Computed values

We ran PET-MAD-S 1.6 (machine-learned potential) on Cu₃AsSe₄ (Amm2) and found that its energy relative to the I4̄2m ordering is 59.84 meV/atom. When Co2Ni3Si10 (Immm) is calculated with revTPSS (remark: doubtful: it includes the strain energy of another functional's geometry), the E_form is -0.51 eV/atom. We ran PBEsol+SOC on CoPtFe₅Mn (Amm2) and found that its net spin moment is 2.23 Bohr magnetons per atom. We ran HSE06 on Al₃Ni₄W (I4/mmm) (+2% strain along [001], no Poisson relaxation) and found that its calculated bandgap is 0.00 eV. Experimentally, unstrained SiC (6-layer polytype, P63mc) has a band gap of 3.02 eV (optical). We ran optB86b-vdW on 36H-silicon carbide (P3m1) (+6.75% [0001]/[112̄0] shear strain) and found that its calculated bandgap is 1.41 eV. When C14H24N2NiO15P4 (C2/c) (at 1 GPa) is calculated with DD-r2SCANH, the calculated bandgap is 5.37 eV. When Ge₂Zn₂STe₃ (P4/mmm) is calculated with vdW-DF2, the D(E) averaged from about 0.2 eV below to about 0.2 eV above EF is 0.388 states/eV per atom. When Al₂InZr (P4/mmm) is calculated with PBEsol, the D(E) averaged from about 0.2 eV below to about 0.2 eV above EF is 0.509 states/eV per atom, the G_VRH is 47.50 GPa, the isotropic Young's modulus in the Voigt–Reuss–Hill (VRH) scheme is 122.9 GPa, the C11 is 143.0 GPa, the C12 is 96.12 GPa and the C13 is 61.54 GPa. We ran r2SCAN-L on Zn3Al3Si2TaO14 (P321) and found that its E_form is -2.55 eV/atom. When LaGeBi₂ (P4/mmm) is calculated with LDA, the bulk modulus K is 67 GPa. We ran PBEsol+DMFT on Mn₆Si₃Ge (R3m) (pressurized to 12 GPa) and found that its largest screened d-shell local moment in the paramagnetic phase is 0.808 μ_B, its largest instantaneous d-shell moment m_inst is 2.055 μ_B and its quasiparticle mass renormalization is 2.045. We ran optB88-vdW on Al₈PAs₃Sb₄ (C2) (+1.5% strain along [010], no Poisson relaxation) and found that its direction-averaged hole mass mh (harmonic mean) is 0.224 m_0. We ran rev-vdW-DF2 on HgCl₂ (mercuric chloride) (R3̄m) and found that its bulk modulus K is 22 GPa. When Si5C2Ge3 (R3m) is calculated with HSE06 (remark: doubtful: it includes the strain energy of another functional's geometry), the E_form is 0.38 eV/atom. We ran LDA on GaEr₃O (Pm3̄m) and found that its D(E) averaged from about 0.2 eV below to about 0.2 eV above EF is 7.575 states/eV per atom, its spin polarisation near the Fermi level is -97.52 % and its maximum local spin moment is 2.382 μ_B. We ran MS-B86bl on Lu2SbO2 (I4/mmm) and found that its D(E) averaged from about 0.2 eV below to about 0.2 eV above EF is 0.121 states/eV per atom.